Calculated properties

Cr3WMo2N6 (Cm) (-3% uniaxial strain along [010]) was studied in DFT-PBEsol, where its N(E) within ~0.4 eV of EF equals 0.636 states/eV per atom, its strain energy equals 14.30 meV atom⁻¹ and its σ (uniaxial, tension positive) equals -17.17 GPa.
Within DFT-PBE, ordered NbWS₀.₅Se₃.₅ (Pm, No. 6) (ε_biax = +2% in the (001) plane) is found to have a N(E) within ~0.4 eV of EF of 0.443 states/eV per atom.
Co₉PtNi₂ (P4/mmm, No. 123) (ε_biax = +4.5% in the (001) plane, all other strains zero) was studied in DFT (LDA), where its N(E) within ~0.4 eV of EF equals 1.263 states/eV per atom, its degree of spin polarisation around EF equals -64.78 % and its maximum local spin moment equals 1.716 μ_B.
HfWO₄ (Pc, No. 7) was studied in DFT-r2SCAN, where its N(E) within ~0.4 eV of EF equals 0.342 states/eV per atom.
Cu₂Cd₅ (P6₃/mmc, No. 194) ([0001] axis strained uniaxially by -0.75%) was studied in DFT-PBE, where its N(E) within ~0.4 eV of EF equals 0.255 states/eV per atom.
Within DFT-r2SCAN, PdCrO₂ (C2/m, No. 12) ([010] axis strained uniaxially by +3%) is found to have a N(E) within ~0.4 eV of EF of 0.148 states/eV per atom and a maximum local spin moment of 2.255 μ_B. When PdCrO2 (R-3m) is measured, the ordered moment is 2.2 μB (for Cr, at 2 K, by neutron diffraction, on a single crystal).
Within DFT-PBE, Ni₇Al₂Ge₂ (P6̄m2, No. 187) (ε_biax = -1.5% in the (0001) plane) is found to have a N(E) within ~0.4 eV of EF of 0.500 states/eV per atom.
Within DFT (LDA), Zr₃WGe₃Si₅ (P2, No. 3) (applied [010]–[100] shear of +2.25%) is found to have a N(E) within ~0.4 eV of EF of 0.291 states/eV per atom.
Within DFT-r2SCAN, Ta4Nb4SiCN4 (C222) is found to have a N(E) within ~0.4 eV of EF of 0.392 states/eV per atom.
Within DFT-PBEsol, MgIr₆Ga₆ (P6/mmm, No. 191) (at 16 GPa) is found to have a N(E) within ~0.4 eV of EF of 0.582 states/eV per atom.
ordered NbS₀.₇₅Se₁.₂₅ (P3m1, No. 156) (ε_biax = +3% in the (0001) plane) was studied in DFT-r2SCAN (remark: doubtful: the average over energy may be far from the value at the Fermi level itself, and can even change the other way), where its N(E) within ~0.4 eV of EF equals 0.717 states/eV per atom.
Within optB86b-vdW, jacutingaite (Pt₂HgSe₃) is found to have a N(E) within ~0.4 eV of EF of 0.198 states/eV per atom.
ordered Ta₀.₁₂₅Nb₀.₈₇₅C (Fmm2, No. 42) (lattice parameters set to TaNb₇N₈ values) was studied in revTPSS, where its N(E) within ~0.4 eV of EF equals 0.711 states/eV per atom.
Within DFT-PBEsol, ordered NiSi₀.₁₂₅Ge₀.₈₇₅ (Pm, No. 6) (ε_biax = +1.6% in the (001) plane) (remark: doubtful: the average over energy may be far from the value at the Fermi level itself, and can even change the other way) is found to have a N(E) within ~0.4 eV of EF of 0.295 states/eV per atom.
Within DFT (LDA), NbReS₂Te₂ (Pmn2₁, No. 31) (ε_biax = +1.2% in the (001) plane) is found to have a N(E) within ~0.4 eV of EF of 0.428 states/eV per atom, a strain energy of 3.267 meV atom⁻¹ and a ⟨σ∥⟩ (tension positive) of 2.052 GPa.
Within rev-vdW-DF2, NbCo₆Ge₆ (P6/mmm, No. 191) is found to have a N(E) within ~0.4 eV of EF of 0.750 states/eV per atom.
La₃MnBr₃ (Pm3̄m, No. 221) ((110)-layered antiferromagnetic order) was studied in DFT-PBE, where its N(E) within ~0.4 eV of EF equals 0.839 states/eV per atom, its maximum local spin moment equals 3.154 μ_B and its energy relative to the FM-initialized state equals -136.3 meV per Mn atom.
Within DFT-PBEsol, Fe₃Co₁₀Ni (P3m1, No. 156) is found to have a N(E) within ~0.4 eV of EF of 1.204 states/eV per atom, a degree of spin polarisation around EF of -31.33 % and a maximum local spin moment of 2.130 μ_B.
Within DFT-PBE, ordered Ga₂.₅Al₀.₅N₂P (P3m1, No. 156) is found to have a N(E) within ~0.4 eV of EF of 0.065 states/eV per atom.
Within vdW-DF-C09, WRe₃Se₃Te₅ (P3m1, No. 156) is found to have a N(E) within ~0.4 eV of EF of 0.650 states/eV per atom, a degree of spin polarisation around EF of 1.87 % and a maximum local spin moment of 0.125 μ_B.
Within DFT (LDA), Sm₂Te₃ (Pnma, No. 62) is found to have a N(E) within ~0.4 eV of EF of 2.855 states/eV per atom, a degree of spin polarisation around EF of 88.38 % and a maximum local spin moment of 5.471 μ_B.
HfZr₂NbSe₈ (R3m, No. 160) (at 4 GPa) was studied in SCAN, where its N(E) within ~0.4 eV of EF equals 0.376 states/eV per atom.
Within DFT (LDA), Sb4NI (P3m1) is found to have a N(E) within ~0.4 eV of EF of 0.388 states/eV per atom.
CuNiRh₄S₈ (F4̄3m, No. 216) was studied in revPBE, where its N(E) within ~0.4 eV of EF equals 0.615 states/eV per atom.